Simulation summary

CdZnGe2P4 (I-4, No. 82) | HSE06+D3 | mean atomic volume 20.5 Å3/atom
CuTa2O6 (copper(II) tantalate) (Immm, No. 71) | r²SCAN+U | mean atomic volume 11.8 Å3/atom
K2Ge2TaNbO10 (Pc, No. 7) | DFT (r2SCAN) | mean atomic volume 15.5 Å3/atom
Li2Pd (R-3m) | rev-vdW-DF2 | mean atomic volume 15.3 Å3/atom; vs experimental value: Li2Pd (P6/mmm): volume 14.02 Å³/atom (diffraction)